First-principles data

Q: What does HSE06 give for tetragonal PuSi3 (space group P4/mmm, No. 123)?
A: The theoretical band gap is 0.00 eV.

Q: What does r²SCAN give for orthorhombic SrSn3Ti4O12 (space group Amm2, No. 38) (-1.5% uniaxial deformation along [010], cell otherwise fixed)?
A: The energy relative to the unstrained cell is 2.217 meV/atom and the uniaxial stress, positive in tension is -3.104 GPa.

Q: What does PBEsol give for tetragonal TiVO4 (space group I-4m2, No. 119) (biaxial ε∥ = +0.75%, (001) plane)?
A: The net magnetic moment is 0.16 μB per atom.

Q: What does PET-MAD-S 1.6 (machine-learned potential) give for orthorhombic Pd2InSn (space group Pmmm, No. 47)?
A: The volume is 18.5 Å³ per atom.

Q: What does PBEsol give for MgCu2O3 (space group Cmmm)?
A: The volume is 10.3 Å³ per atom.
When MgCu2O3 (Pmmn) is measured, the volume is 9.94 Å³/atom (diffraction).

Q: What does MACE-MPA-0 (machine-learned potential) give for tetragonal FePt3Ni12 (space group P4/mmm, No. 123)?
A: The lowest optical phonon at the zone centre (negative if imaginary) is 66.65 cm⁻¹.

Q: What does SCAN+rVV10 give for orthorhombic ordered Mg0.25Cd0.25Zn0.25Hg0.25Te (space group Pmm2, No. 25)?
A: The formation energy is -0.48 eV per atom.

Task: estimate the r²SCAN result for trigonal Ba3Fe2PbO9 (space group P-3m1, No. 164).
Answer: net magnetic moment 0.53 μB per atom

Task: estimate the PBEsol result for tetragonal Ti5RuFe4 (space group P4/mmm, No. 123).
Answer: density of states within about 0.2 eV of the Fermi level 0.336 states/eV per atom

Task: estimate the rVV10 result for triclinic C5H9Cl4Hg2NO2 (space group P1, No. 1) (remark: doubtful: the cell isn't fully relaxed).
Answer: mean electron effective mass 0.98 electron masses

Task: estimate the rVV10 result for triclinic C20H18F2N2O4 (space group P-1, No. 2) (pressurized to 0.5 GPa).
Answer: longest distance from O to its first shell of neighbours 1.268 Å and change in volume -2.711 %

Task: estimate the HSE06 result for trigonal Cd3PbSeTe3 (space group P3m1, No. 156).
Answer: theoretical smallest direct gap 1.256 eV and hole mass (harmonic mean over directions) 0.387 m_e

Task: estimate the r²SCAN result for triclinic ZnGa2S2TeSe (space group P1, No. 1) (-0.8% [001] uniaxial strain).
Answer: median energy of the optical transitions 5.547 eV, energy relative to the unstrained cell 0.431 meV/atom and uniaxial stress, positive in tension -0.644 GPa

Task: estimate the HSE06 result for InGaO3 II ([1-100]–[0001] shear strain: +1.5%).
Answer: mean distance to the nearest neighbour 1.988 Å, shortest distance from O to its first shell of neighbours 1.917 Å and longest distance from O to its first shell of neighbours 2.196 Å

Task: estimate the r2SCAN+D3(BJ) result for monoclinic GeTeS4 (space group P2/m, No. 10).
Answer: mean distance from the Ge site to its 6 nearest neighbours 2.442 Å

Task: estimate the LDA result for tetragonal InAsS4 (space group I-4, No. 82) (remark: doubtful).
Answer: hole mass (harmonic mean over directions) 0.446 m_e